Calculated properties

Ge2Y2Te5 in P-3m1 by DFT (LDA) -> electron effective mass 1.04 electron masses
NiF2 (nickel difluoride) in P4_2/mnm, in the unit cell of MnF2 by DFT (LDA) -> electron effective mass 2.23 electron masses
Mo3WS8 in Imm2 by DFT-r2SCAN (remark: doubtful) -> electron effective mass 0.57 electron masses
BaSrZr2O6 in Amm2 by DFT-r2SCAN (remark: doubtful: the result may have an error that comes from the set-up or the analysis) -> electron effective mass 0.54 electron masses
B1 lithium chloride by DFT-PBEsol -> electron effective mass 0.46 electron masses
HfTiO4 (hafnium titanate) in Pc, uniaxial strain ∥ [001]: -0.75% by DFT-r2SCAN (remark: doubtful) -> electron effective mass 2.86 electron masses
Hf2S3Se in P3m1, at 4 GPa by PBE+D3(BJ) (remark: doubtful: the gap is so narrow that the bands may be inverted) -> electron effective mass 0.47 electron masses
ceria (cerium(IV) oxide) by DFT (LDA) (remark: doubtful) -> electron effective mass 3.19 electron masses
InGaP2 in Cm, uniaxial strain ∥ [100]: -0.75% by r2SCAN+D4 -> electron effective mass 0.11 electron masses; vs experiment: InGaP2 (alloy, F-43m): electron mass 0.092 m_e (film, optically detected cyclotron resonance)
InBAl2N4 in P3m1 by DFT-r2SCAN -> electron effective mass 0.31 electron masses
ZnSiO3 (zinc metasilicate) in Cm, (001) in-plane biaxial strain of -2% by PBE+D4 -> electron effective mass 0.32 electron masses
Ge5SiP6 in Cm, +2.4% uniaxial deformation along [100], cell otherwise fixed by DFT (LDA) (remark: doubtful: the gap is so narrow that the bands may be inverted) -> electron effective mass 0.28 electron masses
In2GaAlO6 in P-6m2, at 8 GPa by DFT-PBEsol -> electron effective mass 0.26 electron masses
GeTi3O8 in P312, uniaxial strain ∥ [0001]: -3% by DFT-PBEsol -> electron effective mass 1.52 electron masses
AlGaSb2 in P-4m2 by DFT-PBEsol (remark: doubtful) -> electron effective mass 0.03 electron masses
InGa3Se2S2 in P3m1, uniaxial strain ∥ [11-20]: -1% by PBE+D3(BJ) -> electron effective mass 0.14 electron masses